| Compound | Space group | System | experimental value | Theory | Remark | Highest-frequency Γ mode without LO–TO splitting [cm^-1] |
|---|---|---|---|---|---|---|
| As2 Se3 | P-3m1 | - | - | rev-vdW-DF2 | without LO-TO splitting | 246 |
| α-cristobalite SiO2 | P41212 | ε_biax = +2% in the (100) plane | unstrained SiO2 (P41212): highest zone-centre phonon 1196 cm⁻¹ (powder, infrared spectroscopy) | r²SCAN | without LO-TO splitting | 1220 |
| Ba4Ge3O10 | I4/mmm | +0.75% uniaxial strain along [110] | - | rigid-ion Morse (force field) | without LO-TO splitting | 715 |
| MgCd2Zn2S5 | Imm2 | - | - | HSEsol | without LO-TO splitting | 396 |
| Ge1 Mg2 O4 | Imma | in the Mg2SiO4 lattice | unstrained Ge1 Mg2 O4 (Fd-3m): highest zone-centre phonon 777 cm⁻¹ (powder, Raman) | r²SCAN | without LO-TO splitting | 856 |
| Ge3 Pt4 Si1 | Pmm2 | in the Sn4SiGe3 lattice | - | SevenNet-l3i5 (machine-learned potential) | without LO-TO splitting | 242 |
| BaCu2AsP | I4mm | - | - | PET-OMAD-S (machine-learned potential) | without LO-TO splitting | 266 |
| PtNiCu2 | I4/mmm | - | - | EAM (force field) | without LO-TO splitting | 277 |
| HgPb2ZnTe4 | C2/m | - | - | PET-OMat-S (machine-learned potential) | without LO-TO splitting | 117 |
| Ti3CoIr2Al6 | Cmmm | at 5 GPa | - | GGA-PBEsol | without LO-TO splitting | 393 |
| Al1 In1 Na2 Se4 | I-4 | in the Ag2InAlSe4 lattice | - | r²SCAN | without LO-TO splitting | 376 |
| InGaB2As4 | Amm2 | - | - | LDA | without LO-TO splitting | 608 |
| Cd1 Sn3 Te4 | P4/mmm | - | - | LDA | without LO-TO splitting | 116 |
| Al1 Co2 Pt1 | I-4m2 | - | - | EAM (force field) | without LO-TO splitting | 314 |
| Ag2 K2 Se4 Zr1 | C2/m | - | - | GGA-PBEsol | without LO-TO splitting | 203 |
| Ge1 Mo1 Si3 V1 | Cm | +4.5% biaxial strain in (100), no Poisson relaxation | - | r²SCAN | without LO-TO splitting | 377 |
| As1 Bi2 P1 Ti4 | P2/m | - | - | r²SCAN | without LO-TO splitting | 429 |
| Al2 O5 Sr2 | C2/m | - | - | GGA-PBEsol | without LO-TO splitting | 733 |
| L12 Pt3Ag | Pm-3m | - | - | MACE-MPA-0 (machine-learned potential) | without LO-TO splitting | 177 |
| Al1 B1 P2 | Pmn21 | - | - | GGA-PBEsol | without LO-TO splitting | 684 |
| Ba1 Y1 Zn4 | Immm | in the CaYZn4 lattice | - | GGA-PBEsol | without LO-TO splitting | 199 |
| Ge1 Si1 | P3m1 | - | Si0.5Ge0.5 (diamond-type random alloy, Fd-3m): highest zone-centre phonon 490 cm⁻¹ (film, 300 K, Raman scattering) | r²SCAN | without LO-TO splitting | 415 |
| Br6 Cd1 Cs1 Sc1 | P312 | - | - | r²SCAN | without LO-TO splitting | 253 |
| Cu4 In1 Sn1 | F-43m | - | - | GGA-PBEsol | without LO-TO splitting | 285 |